- LiO2Sc [I41/amd]: r²SCAN volume 10.1 Å³ per atom
- CoDy2Ga6 [Fm-3m]: r²SCAN volume 17.5 Å³ per atom
- Cu3Mo2O9 [Pnma]: r²SCAN+U volume 13.9 Å³ per atom [experimental value: volume 13.74 Å³/atom (diffraction)]
- O4SbSm [P21/c]: r²SCANh volume 12.9 Å³ per atom